Simulation summary

With DFT-HSE06, we obtain for C3 N1 V2 Zr2 in No. 166 (cell parameters taken from Ti2V2C3N) a calculated band gap of 0.00 eV.
Calculations on AgSnSb in P3m1 with HSE12s yield a calculated band gap of 0.00 eV.
Calculations on Co1 Ni2 Pb1 in No. 216 with MGGAC yield a calculated band gap of 0.00 eV.
With DFT-r2SCAN, we obtain for In1 S2 Sb1 in No. 12 (cell parameters taken from InSbSe2) a calculated band gap of 0.56 eV.
Calculations on K2ZnCoH6 in P-3m1 with DFT-HSE06 yield a calculated band gap of 0.00 eV.
Calculations on Cd2 Mg1 O5 Zn2 in No. 8 with DFT-PBEsol yield a calculated band gap of 0.38 eV.
With DFT-HSE06, we obtain for Li1 Rh1 Sn1 Ti1 in No. 216 a calculated band gap of 1.69 eV.
With DFT-HSE06, we obtain for Hf2 Pt1 Se8 Ti1 in No. 10 (pressure: 2 GPa) (remark: doubtful) a calculated band gap of 0.32 eV.
Experimentally, LaLuO3 (Pnma) has an optical gap of 5.6 eV (at an unstated temperature, on a single crystal). Calculations on LaLuO3 (lanthanum lutetium oxide) in No. 156 with DFT-r2SCAN yield a calculated band gap of 4.52 eV.
With DFT-HSE06, we obtain for As1 Ga3 In1 Sb3 in No. 160 (ε_[11-20] = -1%, uniaxial) a calculated band gap of 0.53 eV.
With DFT-HSE06, we obtain for Fe3Ir4Si in I4/mmm a calculated band gap of 0.00 eV.
Calculations on C12H4Cl4S4 in P21/c (at 1 GPa) with DD-RSH-CAM yield a calculated band gap of 4.33 eV.